Calculations on HfPtCuIn [F-43m] with PET-OMat-S (machine-learned potential) yield a Voigt–Reuss–Hill shear modulus of 35.31 GPa, an E<sub>VRH</sub> of 98.04 GPa, a single-crystal elastic constant C11 of 161.4 GPa, a single-crystal elastic constant C12 of 138.8 GPa, a single-crystal elastic constant C44 of 72.05 GPa and a Poisson's ratio (Voigt–Reuss–Hill average) of 0.388.
With SevenNet-0 (machine-learned potential), we obtain for monoclinic Ga<sub>4</sub>InAgTe<sub>3</sub>SSe<sub>4</sub> [Cm] a Voigt–Reuss–Hill shear modulus of 11.71 GPa, an E<sub>VRH</sub> of 30.91 GPa, a highest Γ-point phonon frequency of the simulation cell of 256.0 1/cm, an alloy formation enthalpy from the P-42m parent compounds AgInGa<sub>4</sub>S<sub>4</sub>Se<sub>4</sub> and AgInGa<sub>4</sub>Te<sub>4</sub>Se<sub>4</sub> of 0.503 meV/atom, a Poisson's ratio (Voigt–Reuss–Hill average) of 0.319 and a speed of sound (longitudinal, polycrystalline) of 2.928 km s⁻¹.
Calculations on monoclinic W<sub>2</sub>Ti<sub>2</sub>C<sub>3</sub> [C2/m] with MACE-MPA-0 (machine-learned potential) yield a Voigt–Reuss–Hill shear modulus of 134.9 GPa, an E<sub>VRH</sub> of 344.0 GPa, a Poisson's ratio (Voigt–Reuss–Hill average) of 0.275, a speed of sound (longitudinal, polycrystalline) of 6.470 km s⁻¹, a transverse sound velocity v<sub>t</sub> of the polycrystalline aggregate of 3.605 km s⁻¹ and a Debye temperature (elastic) of 530.8 K.
With PET-OMAD-S (machine-learned potential), we obtain for orthorhombic CuCa<sub>2</sub>O<sub>3</sub> [Immm] a Voigt–Reuss–Hill shear modulus of 66.96 GPa, an E<sub>VRH</sub> of 169.1 GPa, a Poisson's ratio (Voigt–Reuss–Hill average) of 0.263, a speed of sound (longitudinal, polycrystalline) of 6.925 km s⁻¹, a transverse sound velocity v<sub>t</sub> of the polycrystalline aggregate of 3.928 km s⁻¹ and a Debye temperature (elastic) of 564.4 K. When CuCa2O3 (Immm) is measured, the Debye temperature is 521 K (single crystal, calorimetric, heat capacity).
With DFT-PBEsol, we obtain for KLiPtF6 [P312] a Voigt–Reuss–Hill shear modulus of 12.45 GPa, an E<sub>VRH</sub> of 32.49 GPa, a single-crystal elastic constant C11 of 45.85 GPa, a single-crystal elastic constant C12 of 20.18 GPa and a single-crystal elastic constant C13 of 19.72 GPa.
With PET-OMAD-S (machine-learned potential), we obtain for orthorhombic SnGe<sub>9</sub> [Imm2] a Voigt–Reuss–Hill shear modulus of 34.70 GPa, an E<sub>VRH</sub> of 87.09 GPa, a Poisson's ratio (Voigt–Reuss–Hill average) of 0.255, a Vickers hardness (empirical model) of 5.239 GPa, a speed of sound (longitudinal, polycrystalline) of 4.433 km s⁻¹ and a transverse sound velocity v<sub>t</sub> of the polycrystalline aggregate of 2.542 km s⁻¹.
With PET-OMat-S (machine-learned potential), we obtain for Ti4PdPt3Ge4 [P-43m] a Voigt–Reuss–Hill shear modulus of 55.78 GPa, an E<sub>VRH</sub> of 148.9 GPa, a highest Γ-point phonon frequency of the simulation cell of 279.9 1/cm, an alloy formation enthalpy from the F-43m parent compounds TiPtGe and TiPdGe of 0.569 meV/atom, a Poisson's ratio (Voigt–Reuss–Hill average) of 0.335 and a speed of sound (longitudinal, polycrystalline) of 4.971 km s⁻¹.
With MACE-MPA-0 (machine-learned potential), we obtain for MgTaZn2 [Fm-3m] a Voigt–Reuss–Hill shear modulus of 43.19 GPa, an E<sub>VRH</sub> of 111.6 GPa, a single-crystal elastic constant C11 of 108.4 GPa, a single-crystal elastic constant C12 of 80.22 GPa, a single-crystal elastic constant C44 of 87.35 GPa and a Poisson's ratio (Voigt–Reuss–Hill average) of 0.292.
With PET-OMAD-S (machine-learned potential), we obtain for Ba3Zn3SbAs2H3 [R3] a Voigt–Reuss–Hill shear modulus of 30.68 GPa, an E<sub>VRH</sub> of 75.54 GPa, a single-crystal elastic constant C11 of 105.5 GPa, a single-crystal elastic constant C12 of 31.12 GPa, a single-crystal elastic constant C13 of 26.57 GPa and a single-crystal elastic constant C33 of 59.27 GPa.
With SevenNet-0 (machine-learned potential), we obtain for trigonal InSrGeH [P3m1] a Voigt–Reuss–Hill shear modulus of 12.66 GPa, an E<sub>VRH</sub> of 32.96 GPa, a single-crystal elastic constant C11 of 54.16 GPa, a single-crystal elastic constant C12 of 23.92 GPa, a single-crystal elastic constant C13 of 18.28 GPa and a single-crystal elastic constant C33 of 31.75 GPa.
Calculations on orthorhombic Sn<sub>2</sub>CSi<sub>5</sub> [Cmm2] with DFT-PBEsol yield a Voigt–Reuss–Hill shear modulus of 43.53 GPa, an E<sub>VRH</sub> of 111.9 GPa, a Poisson's ratio (Voigt–Reuss–Hill average) of 0.285, a Vickers hardness (empirical model) of 6.574 GPa, a speed of sound (longitudinal, polycrystalline) of 6.013 km s⁻¹ and a transverse sound velocity v<sub>t</sub> of the polycrystalline aggregate of 3.295 km s⁻¹.
Calculations on SnPbZn2SeTe3 [Pm] with SevenNet-l3i5 (machine-learned potential) yield a Voigt–Reuss–Hill shear modulus of 11.19 GPa, an E<sub>VRH</sub> of 30.22 GPa, a Poisson's ratio (Voigt–Reuss–Hill average) of 0.350, a speed of sound (longitudinal, polycrystalline) of 2.844 km s⁻¹, a transverse sound velocity v<sub>t</sub> of the polycrystalline aggregate of 1.366 km s⁻¹ and a Debye temperature (elastic) of 144.3 K.
With PET-OMat-S (machine-learned potential), we obtain for rhombohedral Ga<sub>5</sub>N<sub>3</sub>P<sub>2</sub> [R3m] a Voigt–Reuss–Hill shear modulus of 60.04 GPa, an E<sub>VRH</sub> of 151.7 GPa, a single-crystal elastic constant C11 of 183.0 GPa, a single-crystal elastic constant C12 of 58.94 GPa, a single-crystal elastic constant C13 of 59.92 GPa and a single-crystal elastic constant C33 of 247.9 GPa.
Calculations on geikielite (TiMgO<sub>3</sub>) [R-3] with DFT-PBEsol yield a Voigt–Reuss–Hill shear modulus of 88.80 GPa, an E<sub>VRH</sub> of 227.4 GPa, a single-crystal elastic constant C11 of 328.9 GPa, a single-crystal elastic constant C12 of 143.3 GPa, a single-crystal elastic constant C13 of 90.83 GPa and a single-crystal elastic constant C33 of 267.3 GPa.
With DFT-PBEsol, we obtain for orthorhombic HfGe<sub>3</sub>O<sub>8</sub> [Cmmm] a Voigt–Reuss–Hill shear modulus of 118.9 GPa, an E<sub>VRH</sub> of 303.0 GPa, a Poisson's ratio (Voigt–Reuss–Hill average) of 0.274, a speed of sound (longitudinal, polycrystalline) of 7.334 km s⁻¹ and a transverse sound velocity v<sub>t</sub> of the polycrystalline aggregate of 4.093 km s⁻¹.
Calculations on tetragonal AlInLi<sub>2</sub>S<sub>4</sub> [I-4] with MACE-MPA-0 (machine-learned potential) yield a Voigt–Reuss–Hill shear modulus of 21.73 GPa, an E<sub>VRH</sub> of 55.77 GPa, a single-crystal elastic constant C11 of 60.93 GPa, a single-crystal elastic constant C12 of 29.34 GPa, a single-crystal elastic constant C13 of 36.89 GPa and a single-crystal elastic constant C33 of 58.70 GPa.
With SevenNet-l3i5 (machine-learned potential), we obtain for orthorhombic Ag<sub>2</sub>SiSe<sub>3</sub> [Imm2] a Voigt–Reuss–Hill shear modulus of 10.82 GPa, an E<sub>VRH</sub> of 30.16 GPa, a Poisson's ratio (Voigt–Reuss–Hill average) of 0.393, a speed of sound (longitudinal, polycrystalline) of 3.433 km s⁻¹, a transverse sound velocity v<sub>t</sub> of the polycrystalline aggregate of 1.440 km s⁻¹ and a Debye temperature (elastic) of 164.7 K.
With PET-OMAD-S (machine-learned potential), we obtain for trigonal MoNb<sub>2</sub>TaP<sub>4</sub> [P3m1] a Voigt–Reuss–Hill shear modulus of 106.3 GPa, an E<sub>VRH</sub> of 268.6 GPa, a single-crystal elastic constant C11 of 258.4 GPa, a single-crystal elastic constant C12 of 115.1 GPa, a single-crystal elastic constant C13 of 156.8 GPa and a single-crystal elastic constant C33 of 383.9 GPa.
With PET-OMAD-S (machine-learned potential), we obtain for orthorhombic ZnCuY [Cmcm] a Voigt–Reuss–Hill shear modulus of 30.84 GPa, an E<sub>VRH</sub> of 82.19 GPa, a Poisson's ratio (Voigt–Reuss–Hill average) of 0.333, a speed of sound (longitudinal, polycrystalline) of 4.273 km s⁻¹, a transverse sound velocity v<sub>t</sub> of the polycrystalline aggregate of 2.140 km s⁻¹ and a Debye temperature (elastic) of 273.2 K.
With PET-OMAD-S (machine-learned potential), we obtain for antiperovskite InTi<sub>3</sub>C [Pm-3m] a Voigt–Reuss–Hill shear modulus of 79.05 GPa, an E<sub>VRH</sub> of 201.0 GPa, a single-crystal elastic constant C11 of 283.4 GPa, a single-crystal elastic constant C12 of 78.38 GPa, a single-crystal elastic constant C44 of 66.37 GPa and a highest Γ-point phonon frequency of the simulation cell of 653.2 1/cm.
With DFT-PBEsol, we obtain for monoclinic Ag<sub>2</sub>H<sub>6</sub>As<sub>2</sub>IBr [Pm] a Voigt–Reuss–Hill shear modulus of 4.13 GPa, an E<sub>VRH</sub> of 10.79 GPa, a Poisson's ratio (Voigt–Reuss–Hill average) of 0.306, a speed of sound (longitudinal, polycrystalline) of 1.823 km s⁻¹ and a transverse sound velocity v<sub>t</sub> of the polycrystalline aggregate of 0.964 km s⁻¹.
With DFT-PBEsol, we obtain for PbSnSrTe3 [#44] a Voigt–Reuss–Hill shear modulus of 21.48 GPa, an E<sub>VRH</sub> of 55.04 GPa, a Poisson's ratio (Voigt–Reuss–Hill average) of 0.281, a speed of sound (longitudinal, polycrystalline) of 3.287 km s⁻¹ and a transverse sound velocity v<sub>t</sub> of the polycrystalline aggregate of 1.814 km s⁻¹.
Calculations on cubic V<sub>2</sub>Mo [Fd-3m] with PET-OMAD-S (machine-learned potential) yield a Voigt–Reuss–Hill shear modulus of 67.23 GPa, an E<sub>VRH</sub> of 182.5 GPa, a single-crystal elastic constant C11 of 311.4 GPa, a single-crystal elastic constant C12 of 163.4 GPa, a single-crystal elastic constant C44 of 63.05 GPa and a Poisson's ratio (Voigt–Reuss–Hill average) of 0.357.
With rVV10, we obtain for monoclinic Bi<sub>4</sub>Te<sub>4</sub>SeS [P2/m] a Voigt–Reuss–Hill shear modulus of 19.39 GPa, an E<sub>VRH</sub> of 48.95 GPa and a Poisson's ratio (Voigt–Reuss–Hill average) of 0.262.
Calculations on cubic FeMn<sub>2</sub>Si [F-43m] with PET-OMat-S (machine-learned potential) (remark: not the ground state) yield a Voigt–Reuss–Hill shear modulus of 135.3 GPa, an E<sub>VRH</sub> of 337.7 GPa, a single-crystal elastic constant C11 of 367.4 GPa, a single-crystal elastic constant C12 of 151.5 GPa, a single-crystal elastic constant C44 of 157.3 GPa and a Poisson's ratio (Voigt–Reuss–Hill average) of 0.248.
Calculations on HgZn3S3Te [P3m1] with PET-OMAD-S+D3(BJ) (machine-learned potential) yield a Voigt–Reuss–Hill shear modulus of 17.81 GPa, an E<sub>VRH</sub> of 49.06 GPa, a single-crystal elastic constant C11 of 87.31 GPa, a single-crystal elastic constant C12 of 52.10 GPa, a single-crystal elastic constant C13 of 48.68 GPa and a single-crystal elastic constant C33 of 134.0 GPa.
Calculations on Mg3Zn2O5 [C2/m] with DFT-PBEsol yield a Voigt–Reuss–Hill shear modulus of 98.34 GPa, an E<sub>VRH</sub> of 246.9 GPa, a Poisson's ratio (Voigt–Reuss–Hill average) of 0.255, a speed of sound (longitudinal, polycrystalline) of 7.768 km s⁻¹ and a transverse sound velocity v<sub>t</sub> of the polycrystalline aggregate of 4.452 km s⁻¹.
Calculations on hexagonal GaNiW<sub>4</sub>C<sub>2</sub> [P-6m2] with MACE-MPA-0 (machine-learned potential) yield a Voigt–Reuss–Hill shear modulus of 83.95 GPa, an E<sub>VRH</sub> of 227.2 GPa, a single-crystal elastic constant C11 of 357.1 GPa, a single-crystal elastic constant C12 of 190.9 GPa, a single-crystal elastic constant C13 of 224.5 GPa and a single-crystal elastic constant C33 of 328.2 GPa.
Calculations on hexagonal CoAuS<sub>2</sub> [P6<sub>3</sub>/mmc] with PET-MAD-S 1.6 (machine-learned potential) yield a Voigt–Reuss–Hill shear modulus of 47.09 GPa, an E<sub>VRH</sub> of 123.5 GPa, a single-crystal elastic constant C11 of 152.8 GPa, a single-crystal elastic constant C12 of 58.50 GPa, a single-crystal elastic constant C13 of 68.51 GPa and a single-crystal elastic constant C33 of 359.8 GPa.
Calculations on cubic Ir<sub>7</sub>Mn [Fm-3m] with DFT-HSE06 (remark: not the ground state; doubtful) yield a Voigt–Reuss–Hill shear modulus of 205.4 GPa, an E<sub>VRH</sub> of 512.7 GPa, a single-crystal elastic constant C11 of 541.5 GPa, a single-crystal elastic constant C12 of 238.2 GPa, a single-crystal elastic constant C44 of 251.7 GPa and a Poisson's ratio (Voigt–Reuss–Hill average) of 0.248.
Calculations on hexagonal GaMo<sub>4</sub>C<sub>2</sub>As [P-6m2] with PET-OMAD-S (machine-learned potential) yield a Voigt–Reuss–Hill shear modulus of 72.18 GPa, an E<sub>VRH</sub> of 192.5 GPa, a single-crystal elastic constant C11 of 264.2 GPa, a single-crystal elastic constant C12 of 131.5 GPa, a single-crystal elastic constant C13 of 169.2 GPa and a single-crystal elastic constant C33 of 270.0 GPa.
With GFN1-xTB (tight binding), we obtain for cubic Ru<sub>7</sub>Ti [Fm-3m] a Voigt–Reuss–Hill shear modulus of 131.6 GPa, an E<sub>VRH</sub> of 321.9 GPa, a single-crystal elastic constant C11 of 308.6 GPa, a single-crystal elastic constant C12 of 136.5 GPa, a single-crystal elastic constant C44 of 174.9 GPa and a Poisson's ratio (Voigt–Reuss–Hill average) of 0.223.